| crystal | symmetry | system | functional | remark | result | measured |
|---|---|---|---|---|---|---|
| HfZrTaSe6 | - | neutral Ta-on-Hf antisite in a sheet, 36-atom cell | LDA | - | work function Φ 5.42 eV | - |
| (11-20)-oriented rhombohedral Y2NO surface | R-3m, #166 | 10.2 Å slab | r2SCAN+D3(BJ) | - | work function Φ 3.08 eV | - |
| α-CaB2H8 | Fddd, #70 | neutral calcium self-interstitial, 44-atom supercell | r2SCAN | - | displacement d_max of the most displaced host atom 0.288 Å | - |
| tetragonal UCo2Ge2 | I4/mmm, #139 | nickel substituting for cobalt, 1 in every 10 substituted | LDA | - | density of states within about 0.4 eV of the Fermi energy 1.816 states/eV per atom; spin polarisation in the vicinity of the Fermi level 50.68 %; net μ_spin per cell 13.37 μ_B; largest local spin magnetic moment μ_spin 1.506 μ_B | - |
| trigonal TiTa5Al2C4 | P-3m1, #164 | neutral antisite tantalum on the aluminum sublattice, 48-atom supercell | r2SCAN | doubtful: the cell, or its vacuum, may be too small for this result | average outward relaxation of the first-neighbor shell around the defect 0.022 Å | - |
| B2 TiRu | - | molybdenum substituting for titanium, 1 in every 16 substituted | PBEsol | - | density of states within about 0.4 eV of the Fermi energy 0.404 states/eV per atom | - |
| tetragonal MnCoPd3Ni3 | P4mm, #99 | zinc substituting for nickel (next to 2 Co, 2 Mn, 6 Ni and 2 Pd), 1 in every 12 substituted | LDA | doubtful: it includes the strain energy of another functional's geometry | energy of substitution -0.50 eV | - |
| monoclinic Sn3Si13 | Pm, #6 | germanium substituting for silicon (site 4 of 13), 1 in every 26 substituted | r2SCAN+SOC | - | calculated gap between the highest occupied and lowest unoccupied levels 0.107 eV | - |
| ZnCN2 | I-42d | (110) surface, 12.4 Å film | r2SCAN+D3(BJ) | - | calculated electronic band gap 3.49 eV | bulk ZnCN2 (I-42d): band gap 4.32 eV (indirect gap) |
| orthorhombic CoNiSi | Pnma, #62 | - | PBEsol | - | formation energy -0.57 eV atom⁻¹ | - |
| HfZr2TiTe8 | P2/m | sheet, 2 layers | rev-vdW-DF2 | - | work function Φ 5.09 eV | - |
| TiNbAl3Pt3 | Pmm2 | - | r2SCAN+D3(BJ) | - | formation energy -0.71 eV atom⁻¹ | - |
| monoclinic In3GaAl4Sb3As5 | Pm, #6 | - | LDA | doubtful: it includes the strain energy of another functional's geometry | ΔH_mix relative to In3GaAl4Sb8 (Pm) and In3GaAl4As8 (Pm) 18.77 meV atom⁻¹ | - |
| Cs2PdTeSe | Pmc21 | - | r2SCAN+D3(BJ) | - | effective mass of electrons 0.75 m_0 | - |
| tetragonal WFeIr6 | P4/mmm, #123 | platinum substituting for iridium (site 2 of 2), 1 in every 24 substituted | PET-OMat-S (machine-learned potential) | - | energy of substitution 0.02 eV | - |
| trigonal Sc4InGa3N8 | P3m1, #156 | - | HSE06 | - | calculated widest DOS gap near the Fermi level EF 2.482 eV; calculated gap between the highest occupied and lowest unoccupied levels 2.482 eV | - |
| triclinic MnCr2S4 (manganese thiochromite) | P-1, #2 | neutral chromium vacancy, 28-atom supercell | PBEsol+DMFT | - | max. long-lived d moment (PM state) 4.233 μ_B; largest instantaneous d-shell moment m_inst 4.334 μ_B | - |
| orthorhombic Cu2CdGeSe4 (copper cadmium germanium selenide) | Pmn2_1, #31 | - | r2SCAN+rVV10 | - | average volume per atom 22.8 Å^3/atom | - |
| trigonal Ga3Al3N4As2 | P3m1, #156 | neutral gallium vacancy (next to 4 N), 36-atom supercell | r2SCAN | - | density of states within about 0.4 eV of the Fermi energy 0.095 states/eV per atom | - |
| monoclinic CaWO4 (calcium tungsten oxide) | C2/c, #15 | - | HSE06 | - | calculated widest DOS gap near the Fermi level EF 5.704 eV; calculated gap between the highest occupied and lowest unoccupied levels 5.704 eV | - |
| HfTa4C3N | Cm | - | PET-OMAD-S (machine-learned potential) | - | compression modulus 250 GPa | - |
| tetragonal Sc4BiSb2 | I-42d, #122 | neutral antimony vacancy, 28-atom supercell, referenced to the pure elements | PET-OMAD-S (machine-learned potential) | - | E_f 3.73 eV | - |
| (110)-oriented tetragonal ScHfN2 surface | P4/mmm, #123 | 9.0 Å slab | PBEsol | - | surface energy σ 1.58 J/m2 | - |
| Mg2CuAl | P4mm | Ca substituting for Mg (next to 1 Al, 4 Cu and 8 Mg), 1 in 16 | rMS-RPBEl | doubtful: it includes the strain energy of another functional's geometry | energy of substitution 0.28 eV | - |